Simulation summary

At the LDA level, A15 Nb3Pt (space group Pm-3n, no. 223) shows a volume per atom of 16.5 Å³ per atom. In the lab, Nb3Pt (Pm-3n) shows a volume of 17.13 Å³/atom (diffraction).
At the SevenNet-l3i5+D3(BJ) (machine-learned potential) level, LiZnSbO4 (space group I-4) shows a volume per atom of 14.0 Å³ per atom.
At the r2SCAN+D3(BJ)-ATM level, TiIn6 (space group Fm-3m, no. 225) shows a volume per atom of 23.8 Å³ per atom.
According to r2SCAN+D3(BJ), NbTe2H (space group R3m) has a volume per atom of 20.3 Å³ per atom.
At the HSE06 level, Pb4SSeTe2 (space group P3m1, no. 156) shows a volume per atom of 39.0 Å³ per atom.
At the mBEEF level, Li2SrS2 (space group P-3m1, no. 164) shows a volume per atom of 20.3 Å³ per atom.
At the LDA level, In5AlP4Bi2 (space group P3m1, no. 156) shows a volume per atom of 27.5 Å³ per atom.
At the PBEsol level, LuTaO4 (space group P2/c) (+0.8% uniaxial strain along [010]) shows a volume per atom of 11.8 Å³ per atom. As measured, unstrained LuTaO4 (P2/c) has a volume of 11.92 Å³/atom (diffraction).
According to TPSS, MgAuCu2 (space group I4/mmm, no. 139) has a volume per atom of 14.5 Å³ per atom.
According to rVV10, HfRuI2Br4 (space group C2/m, no. 12) has a volume per atom of 31.3 Å³ per atom.
At the SevenNet-l3i5 (machine-learned potential) level, Mg2Ni3Si Laves phase shows a volume per atom of 13.2 Å³ per atom.
According to r²SCAN, Ba2PdGe (space group Amm2, no. 38) has a volume per atom of 32.5 Å³ per atom.
According to r²SCAN, Sn6SiO8 (space group F-43m, no. 216) (under an applied pressure of 5 GPa) has a volume per atom of 16.9 Å³ per atom. Measurements on Sn6SiO8 (P63mc) at ambient pressure find a volume of 18.77 Å³/atom (diffraction).
At the PET-OMat-S+D3(BJ) (machine-learned potential) level, GaAl2N3 (space group I-4m2, no. 119) (uniaxial [001] strain of -3%) shows a volume per atom of 10.7 Å³ per atom.
At the HSE06 level, Hf2RhAu3 (space group P4mm, no. 99) (uniaxial [110] strain of +1%) shows a volume per atom of 17.9 Å³ per atom.
At the PBEsol level, Ga2Al2PBi3 (space group Amm2, no. 38) shows a volume per atom of 28.6 Å³ per atom.
According to LDA, LaAlPAs (space group Cm) has a volume per atom of 24.9 Å³ per atom.
At the mBEEF level, Ba2TlSbO6 (space group I4/m, no. 87) (under an applied pressure of 8 GPa) shows a volume per atom of 14.3 Å³ per atom.
According to MACE-MPA-0 (machine-learned potential), Rh3In4 (space group R-3m, no. 166) has a volume per atom of 18.9 Å³ per atom.
According to rev-vdW-DF2, Zr2N (space group I4_1/amd, no. 141) has a volume per atom of 16.3 Å³ per atom.
According to r²SCAN, BaLaCu2Sb2 (space group P-3m1, no. 164) has a volume per atom of 27.0 Å³ per atom.
According to revTPSS, CsRb2KH4 (space group P4/mmm, no. 123) has a volume per atom of 27.9 Å³ per atom.
At the HSE06 level, La2InGa3Al4 (space group Amm2, no. 38) shows a volume per atom of 21.4 Å³ per atom.
According to r²SCAN, TaBiO5 (space group C2/c, no. 15) has a volume per atom of 17.0 Å³ per atom.